DFT (PBEsol) run on tetragonal TaPt2 (001) surface (space group I4/mmm), 12.6 Å thick film finished: E_vac − EF = 5.46 eV
HSE06 hybrid DFT run on Sc2CuS (space group Cmcm), (110) surface, 10.5 Å film finished: E_vac − EF = 2.98 eV
vdW-DF3-opt2 run on ScCo6Ge4Si2 (space group P6/mmm), (10-11) surface, 11.2 Å film finished: E_vac − EF = 5.08 eV
r2SCAN meta-GGA run on NiHfAs2, (100) surface slab, thickness t ≈ 10 Å (ordered-cell indices), Bi substitution at the outermost As sites finished: E_vac − EF = 3.92 eV
DFT-LDA run on tetragonal Ta2Co2Al (100) surface (space group P4/mbm), 13.6 Å thick film finished: E_vac − EF = 4.46 eV
DFT (PBEsol) run on tetragonal U2N2Te (101) surface (space group I4/mmm), 3.7 Å thick film finished: E_vac − EF = 2.51 eV
HSE06 hybrid DFT run on orthorhombic La5NiTe2 (010) surface (space group Pbam), 12.5 Å thick film finished: E_vac − EF = 2.78 eV
r2SCAN meta-GGA run on rhombohedral Ba2PdGe (11-20) surface (space group R3m), 9.0 Å thick film finished: E_vac − EF = 2.58 eV
HSE06 hybrid DFT run on orthorhombic GaS (010) surface (space group Pnnm), 9.3 Å thick film (remark: doubtful) finished: E_vac − EF = 4.80 eV; vs measured: GaS (P63/mmc): work function = 5.8 eV (ultraviolet photoemission in ultrahigh vacuum)
r2SCAN+SOC run on tetragonal Hf3Zr2C5 (110) surface (space group I4/mmm), 4.6 Å thick film finished: E_vac − EF = 3.00 eV
HSE06 hybrid DFT run on cubic AuZn (001) surface (space group P213), 7.5 Å thick film finished: E_vac − EF = 4.66 eV
r2SCAN meta-GGA run on monoclinic Zr2Ti2N3 (110) surface (space group C2/m), 9.0 Å thick film finished: E_vac − EF = 3.15 eV